Computed values

With DFT (PBEsol), we obtain for CsRbCaH4 [I4mm] (+1.5% shear strain between [100] and [001]) (remark: without LO-TO splitting) a top optical phonon of 1116 cm⁻¹. With HISS, we obtain for CdPb4SSe4 [I-4m2] (on the lattice of CdHg4SSe4) a calculated band gap of 0.19 eV. Calculations on Ca2AuSi [#225] with DFT (r2SCAN) yield a calculated band gap of 0.00 eV. With DFT (LDA), we obtain for Ga5AlP2As4 [#146] (+3.6% uniaxial strain along [1-100], other dimensions held) an energy relative to the unstrained cell of 12.05 meV/atom and a uniaxial stress, positive in tension of 4.820 GPa. With rVV10, we obtain for GeHf3C3Sn [#25] a calculated band gap of 0.00 eV. Calculations on Ag2InScSe3S [#1] with HSE12s yield a calculated smallest direct gap of 2.393 eV. With hybrid DFT (HSE06), we obtain for Sc3Pt2Ga [#123] a calculated band gap of 0.00 eV. Calculations on cubic perovskite BaMoO3 [#221] with SCAN yield an energy of formation of -2.68 eV per atom. Experimentally, BaMoO3 (Pm-3m) has a formation enthalpy of -1228 kJ/mol (cubic perovskite, powder, 298.15 K, oxygen bomb calorimetry).